Calculated properties

NiAl<sub>4</sub> (C2/m), at 15 GPa by PBE => electronic density of states near the Fermi level (within about 0.2 eV) 0.341 states/eV per atom
rock-salt CrN (Fm-3m) by revTPSS (remark: not the ground state) => electronic density of states near the Fermi level (within about 0.2 eV) 0.876 states/eV per atom, average band velocity magnitude at E<sub>F</sub> 2.264 10⁵ m/s, degree of spin polarisation around E<sub>F</sub> 75.29 %, largest single-site spin moment (m<sub>max</sub>) 2.564 μ_B; vs lab value: ordered moment 2.4 μB (for Cr, in the orthorhombic phase below the Néel point, by neutron diffraction)
YPd<sub>2</sub>B<sub>2</sub>C (I4/mmm) by LAK => electronic density of states near the Fermi level (within about 0.2 eV) 0.422 states/eV per atom
Pt2CuAl6 (I4/mmm), +0.75% biaxial strain in the (001) plane by revPBE => electronic density of states near the Fermi level (within about 0.2 eV) 0.368 states/eV per atom
IrPtAl<sub>2</sub> (P4/mmm) by r²SCAN => electronic density of states near the Fermi level (within about 0.2 eV) 0.230 states/eV per atom, average band velocity magnitude at E<sub>F</sub> 8.747 10⁵ m/s
In<sub>2</sub>GaNAs<sub>2</sub> (P3m1) by PBE => electronic density of states near the Fermi level (within about 0.2 eV) 0.112 states/eV per atom
Ti<sub>3</sub>CN<sub>2</sub> (P-3m1), +1.5% biaxial strain in the (11-20) plane by PBEsol (remark: doubtful: the k-mesh, or the interpolation on it, may be too coarse) => electronic density of states near the Fermi level (within about 0.2 eV) 0.396 states/eV per atom
ordered NiGe<sub>0.25</sub>Si<sub>0.75</sub> (R3), +1% biaxial strain in the (0001) plane, other dimensions held by PBE => electronic density of states near the Fermi level (within about 0.2 eV) 0.370 states/eV per atom, elastic strain energy 2.490 meV per atom, mean in-plane stress σ<sub>∥</sub> (positive = tensile) 3.514 GPa